Simulation summary

Calculations on ordered HgS0.25Te0.75 (R3m, rhombohedral) with PET-OMat-S (machine-learned potential) (remark: without LO-TO splitting) yield a highest zone-center phonon frequency of 222 cm-1. With rVV10, we obtain for ordered Zr0.5Ti0.5Te2 (P2/m, monoclinic) (-1.2% (100) biaxial strain) (remark: without LO-TO splitting) a highest zone-center phonon frequency of 235 cm-1. Calculations on PbCd2S3 (Imm2, orthorhombic) ([001] axis strained by +4.5%, remaining dimensions unchanged) with GGA-PBEsol (remark: without LO-TO splitting) yield a highest zone-center phonon frequency of 267 cm-1. Calculations on BaSr2MgSi2O8 (P-3m1, trigonal) with vdW-DF3-opt2 (remark: without LO-TO splitting) yield a highest zone-center phonon frequency of 983 cm-1. With GGA-PBEsol, we obtain for Au3Zn2Al (Cmmm, orthorhombic) (under 7.5 GPa pressure) (remark: without LO-TO splitting) a highest zone-center phonon frequency of 282 cm-1. With GGA-PBEsol, we obtain for V5Pt (Cmmm) (remark: without LO-TO splitting) a highest zone-center phonon frequency of 297 cm-1. With DFT-LDA, we obtain for Ba3MgO (Pm-3m, cubic) (under biaxial strain of +2% in the (001) plane, other dimensions fixed) (remark: without LO-TO splitting) a highest zone-center phonon frequency of 158 cm-1. With r²SCAN, we obtain for CuAu-ordered CuInS2 (P-4m2) (+3% biaxial strain in the (100) plane, other dimensions held) (remark: without LO-TO splitting) a highest zone-center phonon frequency of 280 cm-1. When unstrained CuInS2 (I-42d) is measured, the highest zone-centre phonon is 328 cm⁻¹ (infrared spectroscopy). With r2SCAN+rVV10, we obtain for W3Se2Te4 (P-6m2, hexagonal) (remark: without LO-TO splitting) a highest zone-center phonon frequency of 292 cm-1. Calculations on defect chalcopyrite MnGa2Se4 (under biaxial strain of -3.6% in the (001) plane, other dimensions fixed) with PET-OMat-S (machine-learned potential) (remark: without LO-TO splitting) yield a highest zone-center phonon frequency of 252 cm-1. Experimentally, unstrained MnGa2Se4 (I-4) has a highest zone-centre phonon of 255.3 cm⁻¹ (single crystal, 295 K, polarised Raman). Calculations on BiAlF6 (R-3, rhombohedral) with PET-MAD-S 1.6 (machine-learned potential) (remark: doubtful: it relaxed to a cell whose proportions differ from the given one's by over 8%; without LO-TO splitting) yield a highest zone-center phonon frequency of 570 cm-1. Calculations on B3As2Sb (P3m1, trigonal) (-0.75% (10-10) biaxial strain) with r²SCAN (remark: without LO-TO splitting) yield a highest zone-center phonon frequency of 711 cm-1. With HSE, we obtain for LiCo2GaSe4 (I-42m) (remark: without LO-TO splitting) a highest zone-center phonon frequency of 351 cm-1. With SevenNet-0 (machine-learned potential), we obtain for ordered Al0.5Sc0.5N (C2/m, monoclinic) (remark: without LO-TO splitting) a highest zone-center phonon frequency of 787 cm-1. With HSE, we obtain for CaAg3Si2 (Cmmm, orthorhombic) (remark: without LO-TO splitting) a highest zone-center phonon frequency of 284 cm-1. With GGA-PBEsol, we obtain for Cu2HgIn2Se5 (Cm) (remark: without LO-TO splitting) a highest zone-center phonon frequency of 220 cm-1. With GGA-PBEsol, we obtain for TiAu2Zn (P4/mmm, tetragonal) (remark: without LO-TO splitting) a highest zone-center phonon frequency of 234 cm-1. Calculations on B2 NiMn (Pm-3m) (+1.5% uniaxial strain along [001]) with BLYP (remark: without LO-TO splitting) yield a highest zone-center phonon frequency of 212 cm-1. With r²SCAN, we obtain for Cs2RhClBr5 (I4mm, tetragonal) (remark: without LO-TO splitting) a highest zone-center phonon frequency of 290 cm-1. With HSE, we obtain for Sn3InO (Pm-3m, cubic) (+1% (001) biaxial strain) (remark: without LO-TO splitting) a highest zone-center phonon frequency of 89 cm-1. Calculations on K2SrMg2S4 (C2/m, monoclinic) with GGA-PBEsol (remark: without LO-TO splitting) yield a highest zone-center phonon frequency of 398 cm-1. Calculations on ordered Cs1.5K0.5LiP (Pm, monoclinic) ([001]–[010] shear strain: +1.12%) with r²SCAN (remark: without LO-TO splitting) yield a highest zone-center phonon frequency of 513 cm-1. With HSE, we obtain for Sc2TiN (Immm, orthorhombic) (cell parameters taken from Sc2ZrN) (remark: without LO-TO splitting) a highest zone-center phonon frequency of 522 cm-1. With GGA-PBEsol, we obtain for Zr3Si5 (P-62m, hexagonal) (remark: without LO-TO splitting) a highest zone-center phonon frequency of 428 cm-1. Calculations on Ca2Al3 (Fdd2, orthorhombic) with PET-OMAD-S (machine-learned potential) (remark: without LO-TO splitting) yield a highest zone-center phonon frequency of 347 cm-1. With HSE, we obtain for V3Ag2 (I4/mmm, tetragonal) (remark: without LO-TO splitting) a highest zone-center phonon frequency of 303 cm-1. Calculations on NbVW2 (F-43m, cubic) with HSE (remark: without LO-TO splitting) yield a highest zone-center phonon frequency of 282 cm-1. Calculations on Na2AcYS4 (P2/m, monoclinic) (under 1.5 GPa pressure) with HSE (remark: without LO-TO splitting) yield a highest zone-center phonon frequency of 283 cm-1. Calculations on ordered Si0.5Ge0.125Sn0.375 (R3, rhombohedral) with MACE-MPA-0 (machine-learned potential) (remark: without LO-TO splitting) yield a highest zone-center phonon frequency of 312 cm-1. Calculations on CaZnOS (P6_3mc, hexagonal) (+1.5% [11-20] uniaxial strain) with r2SCAN+D3(BJ) (remark: without LO-TO splitting) yield a highest zone-center phonon frequency of 626 cm-1. With MACE-MPA-0 (machine-learned potential), we obtain for ordered Ti2In0.5Ga0.5 (C2/m, monoclinic) (remark: without LO-TO splitting) a highest zone-center phonon frequency of 249 cm-1. Calculations on Mg3BN3 (P4/mmm, tetragonal) with GGA-PBEsol (remark: without LO-TO splitting) yield a highest zone-center phonon frequency of 1740 cm-1.